First-principles data

formula & space group & case & theory & remark & result & observed \\
\hline
Ag2 In3 Zn3 & No. 155 & at the lattice parameters of Ag2Zn3Al3 & HSE06 & - & calculated band gap 0.0 eV & - \\
SbSe2 & Pa-3 & - & HSE06+D3(BJ) & doubtful: it includes the strain energy of another functional's geometry & energy relative to the C2/m structure 267.9 meV/atom & - \\
Ga2 Ni1 P3 & No. 8 & - & SCAN & - & density of states within about 0.4 eV of the Fermi level 0.484 states/eV per atom & - \\
Al2 Co3 Ga1 In1 & No. 12 & (001) biaxial strain, ε = -3% & PBEsol & - & longest distance from Ga to its first shell of neighbours 2.455 Å; strain normal to the (001) plane 2.050 % & - \\
β-TeO3 & - & -2.4% uniaxial deformation along [0001] & PBEsol & - & electron effective mass 0.52 m_e & - \\
Ag2 Cs1 Se2 Tl1 & No. 164 & - & PET-OMat-S (machine-learned potential) & - & elastic constant C44 11.51 GPa; Poisson's ratio (Hill average) 0.300; longitudinal speed of sound in a polycrystal 2.701 km/s; transverse speed of sound in a polycrystal 1.445 km/s; elastic Debye temperature 154.2 K & - \\
Fe2ZnSi & P4/mmm & +4.5% uniaxial strain along [001], other dimensions held & PET-OMat-S (machine-learned potential) & - & energy relative to the unstrained cell 12.72 meV/atom; uniaxial stress, positive in tension 7.323 GPa & - \\
thortveitite-type Sc2Ge2O7 & No. 12 & - & LAK & doubtful & hole mass (harmonic mean over directions) 3.900 m_e & - \\
Hf1 La1 O6 Sb1 & No. 149 & +1% (11-20) biaxial strain, out-of-plane dimension fixed & MS1 & - & onset of strong absorption (10 per μm) 4.638 eV; reflectance at 589 nm 11.42 %; refractive index at 589 nm 2.021; extinction coefficient at 589 nm 0.000; refractive index at 193 nm 2.439; extinction coefficient at 193 nm 0.466 & - \\
TiMnCoGa & F-43m & - & LDA & - & magnetic moment 0.2 μB/atom & - \\
Bi2 Ca1 Ga2 & No. 194 & - & PBEsol & - & density of states within about 0.2 eV of the Fermi level 0.076 states/eV per atom; shear modulus (Hill average) 22.20 GPa; Young's modulus (Hill average) 56.35 GPa; elastic constant C11 73.59 GPa; elastic constant C12 29.14 GPa; elastic constant C13 24.88 GPa & - \\
Mg4 Rb1 Sb3 & No. 123 & -0.5% uniaxial deformation along [001] & HSE06 & - & mean transverse strain 0.060 % & - \\
Br1 Cl1 Cs1 K1 O8 & No. 160 & - & PBEsol & - & calculated smallest direct gap 3.301 eV & - \\
C24H56BiI9N4 & P-1 & +3% uniaxial strain along [010] & HSE06 & doubtful: the cell may not be fully relaxed & lattice constant a 8.718 Å; lattice constant c 14.60 Å & C24H56BiI9N4 (P-1): a = 8.535, b = 10.204, c = 14.076 Å (290 K, X-ray diffraction, on the paper's own axes) \\
Co1 Mn2 Ni5 & No. 156 & - & PBEsol & - & formation energy 0.0 eV/atom & - \\
Ag1 Mo1 Nb2 Ru4 & No. 123 & (001) biaxial strain, ε = -3% & r2SCAN & doubtful & lattice constant c 6.781 Å & - \\
Ba1 Ca1 Fe1 O6 Sr1 & No. 131 & - & r²SCAN+rVV10 & doubtful: it includes the strain energy of another functional's geometry & formation energy -2.4 eV/atom & - \\
Se3 Te1 W1 Zr1 & No. 164 & - & LDA & - & calculated band gap 0.0 eV & - \\
FeCo3Pt & P21/m & +0.75% biaxial strain in the (001) plane & PET-OMat-S (machine-learned potential) & - & energy relative to the unstrained cell 0.903 meV/atom; mean in-plane stress, positive in tension 1.566 GPa & - \\
Mg2BeCd3Se6 & P3m1 & - & PET-OMat-S (machine-learned potential) & - & shear modulus (Hill average) 15.33 GPa; Young's modulus (Hill average) 41.46 GPa; elastic constant C11 65.08 GPa; elastic constant C12 36.76 GPa; elastic constant C13 32.57 GPa; elastic constant C33 88.57 GPa & - \\
Ta4Mo3 & I4/mmm & - & PBEsol & - & density of states within about 0.2 eV of the Fermi level 0.802 states/eV per atom & - \\
Ti2TaNbNi2Ga10 & I4/mmm & - & PBEsol & - & elastic constant C33 172.2 GPa; elastic constant C44 65.52 GPa; Poisson's ratio (Hill average) 0.299; longitudinal speed of sound in a polycrystal 4.918 km/s; transverse speed of sound in a polycrystal 2.634 km/s; elastic Debye temperature 355.4 K & - \\
Au1 Cu2 Sn1 & No. 65 & at the lattice parameters of Cu2InSn & PBEsol & - & density of states within about 0.2 eV of the Fermi level 0.338 states/eV per atom & - \\
Al3 Hf3 Pd1 Rh2 & No. 189 & - & PET-OMat-S (machine-learned potential) & - & shear modulus (Hill average) 53.05 GPa; Young's modulus (Hill average) 141.4 GPa; elastic constant C11 202.7 GPa; elastic constant C12 96.38 GPa; elastic constant C13 126.3 GPa; elastic constant C33 165.2 GPa & - \\
K1 O2 V1 & No. 12 & - & vdW-DF2 & - & calculated band gap 0.0 eV & - \\
CeIrAl4Ge2 & P4/mmm & - & mBEEF & doubtful: the average over energy may be far from the value at the Fermi level itself, and can even change the other way & density of states within about 0.2 eV of the Fermi level 0.724 states/eV per atom & - \\
Au4 Mn1 S4 & No. 121 & - & r2SCAN & - & magnetic moment 0.4 μB/atom & - \\
Al3 As2 In1 Sb2 & No. 160 & (0001) biaxial strain, ε = -1.5% & HSE06 & - & volume 27 Å³/atom & - \\
Cr1 Mn3 Nb2 Ru6 & No. 12 & - & r2SCAN & - & density of states within about 0.4 eV of the Fermi level 0.661 states/eV per atom; spin polarisation near the Fermi level 68.65 %; largest spin moment on one atom 3.715 μB & - \\
Al1 Au1 Se1 Te1 & No. 99 & at p = 2 GPa & rVV10 & - & density of states within about 0.2 eV of the Fermi level 0.245 states/eV per atom & - \\
CS2 & P42/mnm & - & HSE06+D3 & - & volume 31 Å³/atom & - \\
Mo1 Sn2 & No. 70 & - & r2SCAN & - & formation energy 0.1 eV/atom & - \\